Calculations on Na₂TiO₃ (No. 44) with r2SCAN yield a mean κ_lat (T = 300 K) of 10.49 W/(m·K) and an isotropic average of the lattice thermal conductivity tensor at 300 K in the absence of isotopic disorder of 10.53 W/(m·K). Calculations on Al4SiC4 (P63mc) (+2.25% uniaxial strain along [11-20], other dimensions held) with r²SCAN+D3(BJ)-ATM yield a strain energy Es of 6.494 meV atom⁻¹ and a uniaxial tensile stress (negative in compression) of 8.130 GPa. Calculations on SnCGeSi₅ (No. 25) with WC yield a N(E) within ~0.4 eV of EF of 0.105 states/eV per atom. With r2SCAN, we obtain for Ba₂AuIn₃ (No. 8) (external pressure of 8 GPa) an atomic volume of 27 Å^3/atom. With rSCAN, we obtain for BaCaSi₄ (No. 164) a theoretical energy gap of 0.0 eV. In experiments on MgZn2O3 (alloy, P63mc), the band gap is 3.99 eV (film, optical transmission). With HSE06, we obtain for MgZn₂O₃ (No. 164) a theoretical minimum direct energy gap of 3.701 eV. Calculations on Mg₄RhAu (No. 123) with HSE06 yield an atomic volume of 18 Å^3/atom. With PBEsol, we obtain for Mg₅S₂SeTe₂ (No. 160) an electron effective mass m* of 0.22 m₀. With PBEsol, we obtain for MgAg₂TiSe₄ (No. 82) ([110]–[001] shear strain: +0.75%) (remark: without LO-TO splitting) a top zone-centre optical mode of 319 cm⁻¹. Calculations on Ti₅Te (No. 65) (external pressure of 12 GPa) with PBEsol yield a min. optical phonon freq. at Γ (imag. as negative) of -77.13 cm⁻¹. With PBEsol, we obtain for Cd₂HgS₃ (No. 156) (remark: without LO-TO splitting) a top zone-centre optical mode of 290 cm⁻¹. Calculations on ZrNi₄Ag (No. 216) ((001) in-plane biaxial strain of +2.4%) with PBEsol yield a theoretical energy gap of 0.0 eV. With PBEsol, we obtain for Tl₂CdGeS₄ (No. 121) an electron effective mass m* of 0.43 m₀. Calculations on Ta₂VC₃ (No. 129) with PBEsol yield an atomic volume of 10 Å^3/atom. Calculations on VPt₂Al (No. 225) with HSE06 yield a theoretical energy gap of 0.0 eV. With HSE06, we obtain for CsRbTeF₆ (No. 143) ((0001) in-plane biaxial strain of -1%) a theoretical energy gap of 6.2 eV.